We ran GW (G0W0 from r2SCAN) on a Cd dopant on a Ge site (CdGe) in wurtzite-derived magnesium germanium nitride (on 1 of 8 sublattice sites) and found that its calculated widest gap in the density of states around EF is 2.374 eV and its calculated energy separation between the highest filled and lowest empty states is 0.769 eV. Experimentally, MgGeN2 (Pna21) has a band gap of 4.28 eV (film, optical transmittance).

We ran r²SCAN on the (110) surface of MnFe3CoNi [P4mm, No. 99] (5.2 Å slab) and found that its calculated energy band gap is 0.0 eV.